compound	space group	case	experimental value	theory	remark	result
tetragonal AgCuRu	I4mm	-	-	PBEsol	-	near-Fermi-level density of states (DOS, window half-width ≈ 0.2 eV) 0.886 states/eV per atom; mean Fermi speed 3.962 10⁵ m/s
TaMoS2Se2	P3m1	-	-	PBE	-	near-Fermi-level density of states (DOS, window half-width ≈ 0.4 eV) 0.339 states/eV per atom
trigonal Pb$_{2}$SbI	P3m1	-	-	SCAN	-	volume per atom 40.1 Å^3/atom
rhombohedral Sn$_{4}$As$_{3}$	R$\bar{3}$m	+3.6% uniaxial deformation along [1$\bar{1}$00]	unstrained Sn4As3 (R-3m): volume 24.76 Å³/atom (diffraction)	optB88-vdW	-	volume per atom 28.1 Å^3/atom
Cd6SeSTe4	#143	ε_[1-100] = -2.4%, uniaxial	-	LDA	-	volume per atom 30.2 Å^3/atom
trigonal LaScO$_{3}$ (lanthanum scandate)	P3m1	-	LaScO3 (Pnma): volume 13.31 Å³/atom (diffraction)	PBEsol	-	volume per atom 13.6 Å^3/atom
cubic Co$_{4}$WTa	F$\bar{4}$3m	-	-	PBEsol	-	volume per atom 11.9 Å^3/atom
MgSiAs2	Pna21	-	-	AM05	doubtful: it includes the strain energy of another functional's geometry	ΔE$_{f}$ -0.28 eV per atom